First-principles data

Formula & Space group & System & Functional & Remark & Cell volume per atom [Å³ per atom] & experiment \\
\hline
Ru$_{7}$Mo$_{6}$ & R$\bar{3}$m, #166 & - & PET-OMat-S (machine-learned potential) & - & 15.1 & - \\
AlPO4 & Cmcm & - & SevenNet-l3i5+D3(BJ) (machine-learned potential) & - & 9.7 & AlPO4 (P3221): volume 12.88 Å³/atom (298 K, diffraction) \\
H2TeAsF5 & P21 & - & LDA & doubtful: the cells may differ in a second way, such as a distortion that only some of them made, so their differences needn't come from the stated change & 13.7 & - \\
Bi3SbV4O16 & P2 & +1.6% biaxial strain in the (100) plane & PBEsol & - & 13.3 & - \\
PtHf$_{2}$S$_{6}$ & P$\bar{3}$m1, #164 & - & vdW-DF3-opt1 & - & 20.6 & - \\
V2MoCrN4 & P-6m2 & - & vdW-DF3-opt1 & - & 8.7 & - \\
AlH$_{3}$ & R$\bar{3}$c, #167 & at 10 gigapascals & MACE-MPA-0 (machine-learned potential) & - & 7.4 & AlH3 (Pnnm) at ambient pressure: volume 9.52 Å³/atom (293 K, diffraction) \\
Nb$_{2}$LaSi$_{2}$C & P4/mmm, #123 & - & MACE-MPA-0 (machine-learned potential) & - & 17.7 & - \\
PuIr3B2 & P6/mmm & +2.4% biaxial strain in the (0001) plane & r²SCAN & - & 13.9 & - \\
CaCuAs & P-6m2 & - & PET-OMAD-S (machine-learned potential) & - & 19.7 & - \\
hexagonal LiO & - & -4.5% (10$\bar{1}$0) biaxial strain & r²SCAN & - & 7.4 & unstrained LiO (P63/mmc): volume 8.37 Å³/atom (diffraction) \\
Au$_{5}$Ru$_{4}$ & I4/mmm, #139 & - & PBEsol & - & 15.4 & - \\
Sc4PSeS2 & Imma & Imma order with 62% unlike pairs & PBEsol & - & 18.1 & - \\
Cd$_{2}$MgSSe$_{2}$ & Cm, #8 & - & PBEsol & - & 26.2 & - \\
NbGe2O6 & P-31m & - & mBEEF & - & 10.1 & - \\
NiCuAl4 & P3m1 & - & PET-OMat-S (machine-learned potential) & - & 14.2 & - \\